G0W0 from r²SCAN gives Sc2HfO5 [Cmcm] (gap: G0W0, wavelength: 355, thickness: 500) a one-shot GW gap Eg to which the spectrum is adjusted of 7.37 eV.
G0W0 from r²SCAN predicts that chalcopyrite magnesium silicon arsenide has a one-shot GW gap Eg to which the spectrum is adjusted of 2.09 eV and a calculated electronic energy gap Eg in the G0W0 approximation of 2.09 eV. In experiments on it, the optical gap is 1.83 eV (at an unstated temperature).
G0W0 from r²SCAN predicts that SbAsTe3 [#12] has a one-shot GW gap Eg to which the spectrum is adjusted of 0.77 eV and a calculated electronic energy gap Eg in the G0W0 approximation of 0.77 eV.
G0W0 from r²SCAN predicts that ordered Ge0.25Si0.75 [#122] has a one-shot GW gap Eg to which the spectrum is adjusted of 1.25 eV and a calculated electronic energy gap Eg in the G0W0 approximation of 1.25 eV.
G0W0 from r²SCAN predicts that tetragonal rutile tin dioxide (gap: G0W0, wavelength: 193, thickness: 500) has a one-shot GW gap Eg to which the spectrum is adjusted of 3.31 eV. As measured, it has a band gap of 3.6 eV (tetragonal).
G0W0 from r²SCAN gives Cd4BeS5 (cadmium beryllium sulfide) [#82] a one-shot GW gap Eg to which the spectrum is adjusted of 2.96 eV and a calculated electronic energy gap Eg in the G0W0 approximation of 2.96 eV.
G0W0 from r²SCAN gives MgBeSn2As4 (magnesium beryllium tin arsenide) [#82] a one-shot GW gap Eg to which the spectrum is adjusted of 1.41 eV and a calculated electronic energy gap Eg in the G0W0 approximation of 1.41 eV.
G0W0 from r²SCAN predicts that chalcopyrite magnesium silicon phosphide [#122] (gap: G0W0, wavelength: 589, thickness: 500) has a one-shot GW gap Eg to which the spectrum is adjusted of 2.29 eV. When MgSiP2 (I-42d) is measured, the band gap is 2.03 eV (chalcopyrite, 298 K, pseudodirect, E perpendicular to c, photoconductivity).
G0W0 from r²SCAN gives LiSi2N3 [#36] a one-shot GW gap Eg to which the spectrum is adjusted of 7.43 eV and a calculated electronic energy gap Eg in the G0W0 approximation of 7.43 eV. Experiment gives it a band gap of 6.4 eV (powder).
G0W0 from r²SCAN gives SrIn2O4 [Pnma] (gap: G0W0, wavelength: 589, thickness: 500) a one-shot GW gap Eg to which the spectrum is adjusted of 3.95 eV. As measured, SrIn2O4 (Pnma) has an optical gap of 3.8 eV (from a Tauc plot, at an unstated temperature, by diffuse reflectance, on a powder).
G0W0 from r²SCAN predicts that brownmillerite barium indate (gap: G0W0, wavelength: 589, thickness: 500) has a one-shot GW gap Eg to which the spectrum is adjusted of 2.57 eV. When it is measured, the optical gap is 2.94 eV (at an unstated temperature, by diffuse reflectance spectroscopy, on a polycrystal).
G0W0 from r²SCAN predicts that KZrSnF7 (potassium zirconium tin fluoride) [#53] (gap: G0W0, wavelength: 589, thickness: 500) has a one-shot GW gap Eg to which the spectrum is adjusted of 7.36 eV.
G0W0 from r²SCAN predicts that cadmium telluride has a one-shot GW gap Eg to which the spectrum is adjusted of 1.78 eV and a calculated electronic energy gap Eg in the G0W0 approximation of 1.78 eV. In the lab, it shows a band gap of 1.56 eV (zincblende, 300 K).